First-principles data

- FeCo2Al3 (P4/mmm): r²SCAN max. atomic moment 2.07 μB, Js 0.00 T, absolute value of the spin polarization at EF 0.0 %, energy gain of the FM state over the most stable alternative spin configuration -19 meV per magnetic atom
- rhombohedral Ba3Ir2O9 (R-3m, No. 166): PBE max. atomic moment 0.79 μB, Js 0.00 T, energy gain of the FM state over the most stable alternative spin configuration -117 meV per magnetic atom
- hexagonal Bi4CsSbV3 (P6/mmm, No. 191): r²SCAN max. atomic moment 1.65 μB, Js 0.03 T, absolute value of the spin polarization at EF 22 %, energy gain of the FM state over the most stable alternative spin configuration -97 meV per magnetic atom
- cubic Co2MoV (Fm-3m, No. 225): PBE max. atomic moment 1.45 μB, Js 0.99 T, absolute value of the spin polarization at EF 55 %, energy gain of the FM state over the most stable alternative spin configuration 14 meV per magnetic atom
- monoclinic B8CoMn (P2/m, No. 10): r²SCAN max. atomic moment 0.79 μB, Js 0.29 T, absolute value of the spin polarization at EF 25 %, energy gain of the FM state over the most stable alternative spin configuration 8 meV per magnetic atom
- cubic CCo3Ta3 (Fd-3m, No. 227): r²SCAN (remark: the magnetic order is undecided) max. atomic moment 1.72 μB, Js 0.55 T, absolute value of the spin polarization at EF 0.0 %
- hexagonal Gd5Rh3 (P63/mcm, No. 193): r²SCAN max. atomic moment 7.17 μB, Js 2.26 T, absolute value of the spin polarization at EF 37 %, energy gain of the FM state over the most stable alternative spin configuration 6 meV per magnetic atom
- SrOs2O6 (R32): r²SCAN max. atomic moment 0.96 μB, Js 0.00 T
- cubic Al2Fe3O12Si3 (Ia-3d, No. 230): r2SCAN+U (remark: the magnetic order is undecided) max. atomic moment 3.56 μB, Js 0.00 T, energy gain of the FM state over the most stable alternative spin configuration -2 meV per magnetic atom
- LuNiO3 (Pnma): r²SCAN max. atomic moment 1.33 μB, Js 0.23 T, energy gain of the FM state over the most stable alternative spin configuration 21 meV per magnetic atom [experiment: ordered moment 1.4 μB (for Ni, the larger of two Ni sites' moments, at 2 K, by neutron diffraction, on a powder)]
- monoclinic BrFe3O4 (Cc, No. 9): PBE max. atomic moment 3.03 μB, Js 0.00 T
- Fe6NiRh (P4/mmm): r²SCAN max. atomic moment 3.14 μB, Js 2.28 T, absolute value of the spin polarization at EF 62 %, energy gain of the FM state over the most stable alternative spin configuration 60 meV per magnetic atom
- ScCrO3 (R-3): r2SCAN+rVV10 max. atomic moment 2.40 μB, Js 0.00 T, energy gain of the FM state over the most stable alternative spin configuration -21 meV per magnetic atom [experiment: ScCrO3 (Pnma): ordered moment 2.7 μB (for Cr, 1.5 K, neutron powder diffraction)]
- tetragonal BaBi2Mn2 (I4/mmm, No. 139): r²SCAN max. atomic moment 4.28 μB, Js 0.00 T, energy gain of the FM state over the most stable alternative spin configuration -255.9 meV per magnetic atom [experiment: ordered moment 3.83 μB (for Mn, at 4 K, by neutron diffraction, on a single crystal)]
- hexagonal Cl3NbRb (P63/mmc, No. 194): r2SCAN+rVV10 max. atomic moment 1.46 μB, Js 0.00 T
- orthorhombic NaO4V2 (Pmm2, No. 25): r2SCAN+U (remark: the magnetic order is undecided) max. atomic moment 1.39 μB, Js 0.42 T, energy gain of the FM state over the most stable alternative spin configuration 0.0 meV per magnetic atom
- hexagonal EuTe (P63/mmc, No. 194): r2SCAN+rVV10 max. atomic moment 6.91 μB, Js 1.16 T, absolute value of the spin polarization at EF 100 %, energy gain of the FM state over the most stable alternative spin configuration 10 meV per magnetic atom [experiment: EuTe (NaCl type, Fm-3m): ordered moment 6.94 μB (for Eu, extrapolated to 0 K)]
- trigonal BrIMn (P3m1, No. 156): r2SCAN+rVV10 max. atomic moment 4.49 μB, Js 0.00 T, energy gain of the FM state over the most stable alternative spin configuration -4 meV per magnetic atom
- tetragonal MnO8V4Zn (I-4, No. 82): r2SCAN+U max. atomic moment 4.00 μB, Js 0.38 T, energy gain of the FM state over the most stable alternative spin configuration -22 meV per magnetic atom
- monoclinic Fe7Na4O12 (C2, No. 5): r2SCAN+U max. atomic moment 3.98 μB, Js 1.22 T, energy gain of the FM state over the most stable alternative spin configuration -22 meV per magnetic atom
- Y2Mn3P2O2 (Cmcm): r2SCAN+rVV10 max. atomic moment 3.57 μB, Js 0.01 T, absolute value of the spin polarization at EF 66 %
- triclinic FeMnO3 (P1, No. 1): r²SCAN max. atomic moment 3.73 μB, Js 0.35 T, absolute value of the spin polarization at EF 100 %, energy gain of the FM state over the most stable alternative spin configuration -208 meV per magnetic atom
- monoclinic NaO6OsPbTi (Cm, No. 8): r²SCAN max. atomic moment 1.13 μB, Js 0.00 T, absolute value of the spin polarization at EF 0.0 %, energy gain of the FM state over the most stable alternative spin configuration -172 meV per magnetic atom
- Gd2Mn7Bi9 (P-3m1): r2SCAN+rVV10 (remark: the magnetic order is undecided) max. atomic moment 7.09 μB, Js 1.05 T, absolute value of the spin polarization at EF 31 %, energy gain of the FM state over the most stable alternative spin configuration 1 meV per magnetic atom
- monoclinic CuFe2NaO4 (P21, No. 4): r2SCAN+rVV10 max. atomic moment 3.48 μB, Js 0.00 T, energy gain of the FM state over the most stable alternative spin configuration -415 meV per magnetic atom
- monoclinic Li4N4UZr (C2/m, No. 12): r²SCAN max. atomic moment 1.41 μB, Js 0.00 T, absolute value of the spin polarization at EF 0.0 %, energy gain of the FM state over the most stable alternative spin configuration -4 meV per magnetic atom
- BaRh3O6 (Cmcm): r2SCAN+rVV10 (remark: the magnetic order is undecided) max. atomic moment 0.18 μB, Js 0.00 T, absolute value of the spin polarization at EF 0.0 %, energy gain of the FM state over the most stable alternative spin configuration 0.0 meV per magnetic atom
- tetragonal F4Fe2MnO2 (P42/mnm, No. 136): r2SCAN+U max. atomic moment 4.04 μB, Js 0.00 T, energy gain of the FM state over the most stable alternative spin configuration -150 meV per magnetic atom
- hexagonal Laves phase Co3GeMn2 (P63/mmc, No. 194): r²SCAN max. atomic moment 3.84 μB, absolute value of the spin polarization at EF 62 %, energy gain of the FM state over the most stable alternative spin configuration 22 meV per magnetic atom
- triclinic CoNa3O4 (P-1, No. 2): r²SCAN max. atomic moment 2.86 μB, Js 0.00 T, energy gain of the FM state over the most stable alternative spin configuration -41 meV per magnetic atom
- tetragonal CoNiO2 (P4/mmm, No. 123): r²SCAN max. atomic moment 2.50 μB, Js 0.00 T, energy gain of the FM state over the most stable alternative spin configuration -211 meV per magnetic atom
- rhombohedral Ce2O5U (R-3m, No. 166): r2SCAN+U (remark: the magnetic order is undecided) max. atomic moment 1.72 μB, Js 0.39 T, energy gain of the FM state over the most stable alternative spin configuration 0.0 meV per magnetic atom